According to DFT (r2SCAN), Ba₂SrPd₂ (space group R3̄) has a ΔEf of -0.52 eV/atom.

When ThSiO4 (I41/amd) is measured, the formation enthalpy is -2144 kJ/mol, or -3.703 eV/atom (powder, 298 K, oxide melt solution calorimetry). According to DFT (r2SCAN), thorium silicate (ThSiO₄) (space group I4₁/amd) has a ΔEf of -3.63 eV/atom.

According to DFT (r2SCAN), NdOS (space group Cmce) has a ΔEf of -2.81 eV/atom.

According to DFT-PBE, BaAlGe (space group P6̄m2) has a ΔEf of -0.48 eV/atom.

According to optB86b-vdW, Pb(AsF₆)F₃ (space group C2/c) has a ΔEf of -2.00 eV/atom.

According to DFT (r2SCAN), Na₂CrTiN₄ (space group I4̄) has a ΔEf of -0.77 eV/atom.

According to r2SCAN+rVV10, CaAuBi (space group P4/nmm) has a ΔEf of -0.66 eV/atom.

At the r2SCAN+rVV10 level, Na2ScBr4F (space group P4/mmm) shows a ΔEf of -2.20 eV/atom.

At the DFT-PBE level, LaAl (space group Cmcm) shows a ΔEf of -0.35 eV/atom.

At the DFT (r2SCAN) level, YHgP3O9 (space group P-6c2) shows a ΔEf of -2.50 eV/atom.

According to r2SCAN+rVV10, Y3Ni2PdBi3 (space group Pmm2) has a ΔEf of -0.80 eV/atom.

In experiments on NaBrO3 (P213), the formation enthalpy is -343 kJ/mol. According to DFT (r2SCAN), NaBrO3 (space group P213) has a ΔEf of -0.61 eV/atom.

According to DFT (r2SCAN), LaThPa₈ (space group P4/nmm) has a ΔEf of 0.05 eV/atom.

At the DFT (r2SCAN) level, Ba₂ScInO₅ (space group Pmc2₁) shows a ΔEf of -2.87 eV/atom.

According to r2SCAN+rVV10, SrBe₂S₃ (space group Cmcm) has a ΔEf of -1.54 eV/atom.

At the r2SCAN+rVV10 level, LaYTe3 (space group Fddd) shows a ΔEf of -1.72 eV/atom.